With r2SCAN+U, we obtain for triclinic W15LuO48 [P1, triclinic] a V/N of 13.8 Å^3/atom.

Experiment gives GaVCo2 (Fm-3m) a volume of 12.08 Å³/atom (diffraction). With r²SCAN, we obtain for full-Heusler GaVCo2 a V/N of 11.7 Å^3/atom.